DFT results

When Hf2PtPd (space group Cmmm) is calculated with PBEsol (remark: doubtful: it relaxed to a cell whose proportions differ from the given one's by over 8%), the D(E) averaged from about 0.2 eV below to about 0.2 eV above E_F is 0.881 states/eV per atom, the avg. Fermi velocity v_F is 5.346 10⁵ m/s, the shear modulus (VRH average) is 29.29 GPa, the Hill-averaged Young's modulus is 83.45 GPa, the isotropic Poisson ratio (VRH) is 0.425 and the v_L (polycrystal) is 3.805 km s⁻¹.
Experimentally, HfS2 (C6, P-3m1) at ambient pressure has a = 3.622, c = 5.88 Å. Experimentally, HfS2 (P-3m1) at ambient pressure has a density of 6.03 g/cm³. We ran r²SCAN+D3(BJ) on CdI2-type HfS2 (at 1 GPa) and found that its lattice constant a is 3.614 Å, its c is 5.757 Å, its calculated density is 6.187 g/cm³, its mean nearest-neighbour (NN) spacing is 2.534 Å and its ⟨d_NN⟩ (S site, 3-fold coordination) is 2.534 Å.
When Ta3MoN2 (space group P3m1) is calculated with r2SCAN, the ρ_0λ along c is 13.06 10⁻¹⁶ Ω m².
We ran r2SCAN on Ga4Al2As5Sb (space group P3m1) (remark: doubtful) and found that its c-axis lattice thermal conductivity at room temperature is 18.93 W/m-K.
When LiGaI4 (space group I-4) is calculated with r2SCAN, the one-third of the trace of the high-frequency dielectric tensor is 3.472, the polarization-averaged long-wavelength refractive index is 1.863 and the extraordinary minus ordinary refractive index is 0.042.
We ran LDA on PbHgS2 (space group C2/m) and found that its max. Γ phonon freq. (computed cell) is 233.4 1/cm.
We ran HSE06 on CrCu3 (space group Pm-3m) (remark: not the ground state) and found that its magnetization M is 1.2 μB/atom.
We ran LDA on Sr4NiPtCu2P4 (space group Imm2) (remark: doubtful) and found that its D(E) averaged from about 0.4 eV below to about 0.4 eV above E_F is 0.339 states/eV per atom.
We ran PBEsol+SOC on SrAg2Al3 (space group P6/mmm) and found that its D(E) averaged from about 0.2 eV below to about 0.2 eV above E_F is 0.302 states/eV per atom.
When Sc4GaPS2 (space group P2/m) is calculated with PBEsol (remark: without LO-TO splitting), the ω_max(Γ) is 342 1/cm.
We ran PET-MAD-S 1.6 (machine-learned potential) on Ba2Cu3S5 (space group Cmmm) (+1% biaxial strain in the (001) plane) and found that its E_strain is 2.476 meV per atom and its average in-plane normal stress (+ tensile, − compressive) is 1.592 GPa.
We ran r2SCAN on Si7C (space group Cm) and found that its lattice constant a is 13.63 Å, its length of lattice vector b is 3.634 Å, its c is 6.329 Å, its calculated density is 2.491 g/cm³, its mean nearest-neighbour (NN) spacing is 2.142 Å and its conventional unit cell angle β is 117.4 deg.
We ran HSE06 on MgCdSn2P2As2 (space group P1) (-1.5% uniaxial strain along [100]) and found that its min. optical phonon freq. at Γ (imag. as negative) is 62.69 1/cm.
We ran r²SCAN+D3(BJ) on NbSnS2Se2 (space group P-3m1) and found that its average volume per atom is 22 A^3/atom.
We ran r2SCAN on SrAg2Zn2 (space group I4/mmm) and found that its formation enthalpy is -0.2 eV/atom.
When CrRh4 (space group I4/m) (+0.5% uniaxial strain along [100]) is calculated with PBEsol, the average volume per atom is 13 A^3/atom.
We ran HSE06 on K2InGaH4 (space group Amm2) and found that its calculated band-gap energy is 1.8 eV.
When Sc2SSe2 (space group Immm) (+3% biaxial strain in the (001) plane, other dimensions held) is calculated with r2SCAN, the E_strain is 20.58 meV per atom and the average in-plane normal stress (+ tensile, − compressive) is 4.548 GPa.
We ran HISS on WIr2 (space group Cmcm) and found that its D(E) averaged from about 0.2 eV below to about 0.2 eV above E_F is 0.386 states/eV per atom.
We ran r2SCAN on VP4 (space group C2/c) and found that its min. optical phonon freq. at Γ (imag. as negative) is 163.2 1/cm.
We ran HSE06 on AuAsTe4 (space group C2/m) (+1.5% uniaxial strain along [100]) and found that its D(E) averaged from about 0.2 eV below to about 0.2 eV above E_F is 0.486 states/eV per atom.
We ran PET-OMat-S (machine-learned potential) on ScLaInSn (space group F-43m) and found that its formation enthalpy is -0.5 eV/atom.
When cotunnite HfO2 (+2.4% biaxial strain in the (001) plane, other dimensions held) is calculated with r2SCAN, the E_strain is 19.59 meV per atom and the average in-plane normal stress (+ tensile, − compressive) is 12.39 GPa.
We ran GW (G₀W₀@HSE06) on Pb5S2Se3 (space group I4/mmm) (+1.5% biaxial strain in the (001) plane) and found that its calculated minimum direct energy gap is 0.878 eV.
We ran LAK on Ag2AlBS4 (space group I-4) (+0.75% biaxial strain in the (001) plane) and found that its calculated minimum direct energy gap is 3.114 eV.
In the lab, InCl (P213) shows a volume of 29.56 Å³/atom (diffraction). We ran PBEsol on β-InCl and found that its average volume per atom is 28 A^3/atom.
When NaGdSe2 (space group R-3m) (-2.4% biaxial strain in the (0001) plane, other dimensions held) is calculated with mTASK, the magnetization M is 1.8 μB/atom.
When ZnN6 (space group C2) (-2.4% biaxial strain in the (001) plane) is calculated with r2SCAN, the average volume per atom is 14 A^3/atom.
In experiments on ZrO2 (P21/c), the density is 5.65 g/cm³ (monoclinic) and a = 5.145, b = 5.208 Å (monoclinic (baddeleyite), on the paper's own axes). We ran r2SCAN on monoclinic ZrO2 (space group P21/c) and found that its calculated density is 5.778 g/cm³, its mean nearest-neighbour (NN) spacing is 2.088 Å, its lattice constant a is 5.154 Å, its length of lattice vector b is 5.226 Å, its c is 5.331 Å and its conventional unit cell angle β is 99.41 deg.
When Ti3VNiZn (space group Imm2) is calculated with r2SCAN, the calculated density is 6.019 g/cm³, the mean nearest-neighbour (NN) spacing is 2.623 Å, the lattice constant a is 4.198 Å, the length of lattice vector b is 4.201 Å, the c is 19.94 Å and the Ti–neighbour distance averaged over the 12 closest atoms is 2.789 Å.
We ran rev-vdW-DF2 on RuGe (space group Pm-3m) and found that its average volume per atom is 14 A^3/atom.
When YAgTe2 (space group P2/m) is calculated with r2SCAN, the electron effective mass is 0.39 m₀.